- HfZr2N3 (No. 164): revPBE density of electronic states g(E) within roughly 0.4 eV on either side of the Fermi level 0.331 states/eV per atom
- ScInAlN3 (C2/c): PET-OMAD-S (machine-learned potential) formation energy per atom -0.97 eV per atom
- Li2PdO2 (No. 71): PBEsol longest Li bond length in the first coordination shell 2.039 Å
- InGaZnO4 (No. 160): r²SCAN (remark: doubtful) harmonic mean of the directional hole effective masses 1.205 m0
- SnGeSi2O8 (No. 6): MACE-MPA-0 (machine-learned potential) average volume per atom 9.5 Å³/atom
- W2Mo2S7Se (No. 8): PBE+D3(BJ) minimum first-shell coordination distance d_min of S 2.394 Å, longest S bond length in the first coordination shell 2.412 Å
- Mg3GaAlO6 (R3m), +1.5% uniaxial strain along [0001]: PBE average volume per atom 11.3 Å³/atom
- TiWO5 (No. 31), +1.5% biaxial strain in the (100) plane: PBE harmonic mean of the directional hole effective masses 2.546 m0, E_strained − E_unstrained 3.584 meV atom⁻¹, mean in-plane stress (negative in compression) 2.976 GPa
- SiO2 (No. 140): RPBE m_e* 0.47 m0 [experiment: SiO2 (amorphous): electron mass = 0.5 m_e (film, tunnelling effective mass, thermally grown thin oxide, Fowler-Nordheim tunnelling)]
- Sn3ZnO4 (No. 2): B3LYP calculated band-gap energy 2.09 eV
- CdNiSeTe (No. 8): PBEsol average volume per atom 24.9 Å³/atom
- Mg6CdZnO8 (No. 123), +2% uniaxial strain along [001]: PBE m_e* 0.27 m0
- Ge2SbAlTe5 (No. 156): r2SCAN+rVV10 calculated band-gap energy 0.00 eV
- Ta2O5 (No. 65): PBEsol calculated band-gap energy 2.09 eV [experiment: Ta2O5 (phase not stated): band gap = 4.0 eV (n-type)]
- TiSnTe4 (Imma): MACE-MPA-0 (machine-learned potential) average volume per atom 32.3 Å³/atom
- Zr3TiZnAl3 (Pm): PBE formation energy per atom -0.37 eV per atom
- Bi2FeScO6 (No. 123): HSE06 net magnetization 0.28 Bohr magnetons per atom
- TiCrN2 (No. 123), +1.2% biaxial strain in the (110) plane: LDA density of electronic states g(E) within roughly 0.2 eV on either side of the Fermi level 0.515 states/eV per atom, Fermi velocity averaged over the Fermi surface 4.177 10⁵ m/s, spin polarization ratio near the Fermi energy 22.88 %, largest atomic spin magnetic moment 2.075 μB, E_strained − E_unstrained 5.454 meV atom⁻¹, mean in-plane stress (negative in compression) 8.315 GPa
- Cu3AgBr4 (No. 215): HSE06 calculated band-gap energy 2.09 eV
- InSbCl3I3 (No. 143): PBE+D3(BJ) static k value 14.7
- InPb2N (No. 194): PBE calculated band-gap energy 0.00 eV
- PbSc2B2O7 (No. 155), -2% uniaxial strain along [0001]: PBE average volume per atom 17.0 Å³/atom
- GeSi5 (No. 156), +2.25% biaxial strain in the (0001) plane, other dimensions held: MS2 E_strained − E_unstrained 15.37 meV atom⁻¹, mean in-plane stress (negative in compression) 5.096 GPa
- MnNiGaSn (No. 216): PBE unit-cell edge length a 6.376 Å, ρ_calc 7.740 g/cc, average distance from each atom to its closest neighbor 2.761 Å
- Nowotny–Juza LiMgAs: PBEsol calculated band-gap energy 1.28 eV
- MgAlSe2I (P2/m): PBEsol Voigt–Reuss–Hill shear modulus 17.25 GPa, modulus of elasticity (Hill average) 44.25 GPa, ν (Hill average) 0.282, polycrystalline longitudinal sound velocity 3.710 km s⁻¹, aggregate shear-wave velocity V_S 2.043 km s⁻¹
- CdCeRu2O6 (R32), at 2 GPa: PBEsol density of electronic states g(E) within roughly 0.2 eV on either side of the Fermi level 0.602 states/eV per atom, spin polarization ratio near the Fermi energy -43.29 %, largest atomic spin magnetic moment 0.712 μB
- RbAu5 (P6/mmm), on the lattice of KAu5: PBEsol calculated band-gap energy 0.00 eV
- WO3 (Pbca): LAK (remark: doubtful) m_e* 0.44 m0 [experiment: WO3 (P21/c): electron mass = 0.9 m_e (298 K, approximate value)]
- rutile TiO2 (P42/mnm), +2.4% biaxial strain in the (110) plane: PET-OMat-S (machine-learned potential) average volume per atom 11.1 Å³/atom [experiment: unstrained TiO2 (P42/mnm): volume = 10.40 Å³/atom (diffraction)]
- NbW3S8 (No. 187), -1% uniaxial strain along [0001]: PBE+D3(BJ) average volume per atom 17.5 Å³/atom
- Hf3SnS8 (No. 121): PBEsol calculated smallest direct gap 1.170 eV